Simulation summary

tetragonal InTi₃Zn₂ (space group P4/mmm) by DFT-PBEsol -> elastic constant C33 164.0 GPa, elastic constant C44 95.36 GPa, ν_H 0.298, longitudinal wave velocity of the polycrystalline aggregate 5.336 km/s, polycrystalline transverse sound velocity 2.864 km/s, Debye temperature from elastic constants 377.6 K
tetragonal AsFe₅Si (space group P4/mmm), (001) in-plane biaxial strain of -2% by hybrid DFT (HSE06) -> magnetization M 1.9 μB/atom
cubic Al₂HfRu (space group F4̄3m), in the TiRuAl₂ lattice by WC -> calculated band gap 0.2 eV
tetragonal CoPb₂ (space group I4/mcm) by DFT (LDA) -> DOS near E_F (about ±0.4 eV) 0.837 states/eV per atom, isotropic shear modulus μ (Hill approximation) 40.46 GPa, polycrystalline Young's modulus (Hill) 106.5 GPa, elastic constant C11 175.4 GPa, elastic constant C12 52.32 GPa, elastic constant C13 62.90 GPa
orthorhombic MoRh₂Ru₄W (space group Amm2), in the WMoRu₄Ag₂ lattice by hybrid DFT (HSE06) -> calculated band gap 0.0 eV
monoclinic AsBa₂SbZn (space group P2₁/m) by DFT-PBEsol -> compression modulus 30 GPa
rhombohedral Ba₂BiO₆Sb by DD-RSH-CAM -> calculated band gap 3.7 eV
orthorhombic Cl₂H₅N (space group Imm2), P = 2 GPa by rVV10 (remark: without LO-TO splitting) -> highest optical phonon frequency at Γ 3166 1/cm
trigonal CdCl₆RhTl (space group P312), (101̄0) in-plane biaxial strain of +1%, no out-of-plane cell relaxation by HISS+SOC -> calculated minimum direct band gap 4.052 eV, strain energy E_s 0.802 meV/atom, mean in-plane stress σ_∥ (positive = tensile) 0.437 GPa
HgGeO3 (space group R-3c) by MACE-MPA-0 (machine-learned potential) -> Debye temperature from elastic constants 423.9 K
triclinic AuI₇Pb₂ (space group P1̄) by DFT (r2SCAN) (remark: doubtful) -> effective mass of electrons 0.77 mₑ
tetragonal MnNaSe₂ (space group I4̄m2) by DFT-PBEsol -> magnetization M 1.0 μB/atom
monoclinic HfSbZr (space group C2/c) by MACE-MPA-0 (machine-learned potential) -> isotropic shear modulus μ (Hill approximation) 38.22 GPa, polycrystalline Young's modulus (Hill) 103.5 GPa, max. Γ phonon freq. (computed cell) 216.1 1/cm, E_mix (ref. Zr₂Sb and Hf₂Sb, both I4/mmm) 2.124 meV/atom, ν_H 0.354, longitudinal wave velocity of the polycrystalline aggregate 4.172 km/s
rhombohedral Pd₃PtSc₂ (space group R3̄m) by DFT-PBEsol -> DOS near E_F (about ±0.2 eV) 0.721 states/eV per atom, isotropic shear modulus μ (Hill approximation) 66.53 GPa, polycrystalline Young's modulus (Hill) 176.0 GPa, elastic constant C11 260.1 GPa, elastic constant C12 124.5 GPa, elastic constant C13 108.2 GPa
tetragonal Cu₃Mo₂NiTi₆ (space group I4mm) by HSEsol (remark: doubtful: the cell and its end members may not have kept one structure) -> E_mix (ref. Ti₃MoCu₂ and Ti₃MoNi₂, both P4/mmm) 3.548 meV/atom
AuGeP2 (space group I-42d) by MACE-MPA-0 (machine-learned potential) -> elastic constant C44 28.72 GPa, ν_H 0.354
orthorhombic Ge₄SiSn₅ (space group Imm2), P = 2 GPa by PET-OMat-S (machine-learned potential) (remark: without LO-TO splitting) -> highest optical phonon frequency at Γ 330 1/cm
rock-salt BaO (space group Fm-3m), at 0.5 GPa by DFT (r2SCAN) (remark: without LO-TO splitting) -> highest optical phonon frequency at Γ 109 1/cm [expt.: BaO (Fm-3m) at ambient pressure: highest zone-centre phonon 146 cm⁻¹ (infrared TO mode)]
vacancy-ordered double perovskite Cl₆PdRb₂ by DFT-PBEsol -> V/N 27 Å³ per atom [expt.: volume 27.69 Å³/atom (diffraction)]
orthorhombic Ba₂O₆PbTi (space group Amm2) by AK13 -> mean high-frequency relative permittivity 5.133, mean long-wavelength refractive index 2.265
NaGaIn2Br6 (space group R-3) by DFT-PBEsol -> elastic constant C13 11.15 GPa, elastic constant C33 19.22 GPa, elastic constant C44 5.81 GPa, ν_H 0.353, longitudinal wave velocity of the polycrystalline aggregate 2.234 km/s, polycrystalline transverse sound velocity 1.064 km/s
Rb2PdAsP (space group P21/m), +1.2% biaxial strain in the (001) plane by DFT (r2SCAN) -> total (electronic + ionic) dielectric constant 11
rhombohedral C₆Ca by r²SCAN+SOC -> enthalpy of formation -0.2 eV/atom
monoclinic AlAsIn₃Sb₃ (space group Cm) by hybrid DFT (HSE06) -> m_h* (harmonic average over directions) 0.088 mₑ
tetragonal Al₂InP₃ (space group I4̄m2) by MACE-MPA-0 (machine-learned potential) (remark: without LO-TO splitting) -> highest optical phonon frequency at Γ 427 1/cm
Li2TaNb5O16 (space group P1) by DFT (r2SCAN) -> mean high-frequency relative permittivity 5.134, mean long-wavelength refractive index 2.266
Pb2Sn2Se2TeS (space group Pmm2) by PET-OMat-S (machine-learned potential) -> V/N 30 Å³ per atom
cubic N₂W (space group Fd3̄m), (001) in-plane biaxial strain of +2.4% by DFT (r2SCAN) -> calculated band gap 0.8 eV
rhombohedral AsNa₂Rb (space group R3̄m) by hybrid DFT (HSE06) -> calculated minimum direct band gap 0.532 eV
SrHgSn (space group P63mc), -1% uniaxial strain along [0001] by DFT (r2SCAN) (remark: without LO-TO splitting) -> highest optical phonon frequency at Γ 138 1/cm
cubic Cr₆N₂PdPt (space group Fm3̄m), shear strain of +4.5% between the [001] and [110] directions by DFT (r2SCAN) -> spin polarisation near the Fermi level 33.57 %, shear stress τ 3.288 GPa
pyrite-type PbO2 (space group Pa-3) by SevenNet-l3i5 (machine-learned potential) -> enthalpy of formation -0.8 eV/atom [expt.: PbO2 (tetragonal, P42/mnm): formation enthalpy -277.4 kJ/mol (298 K)]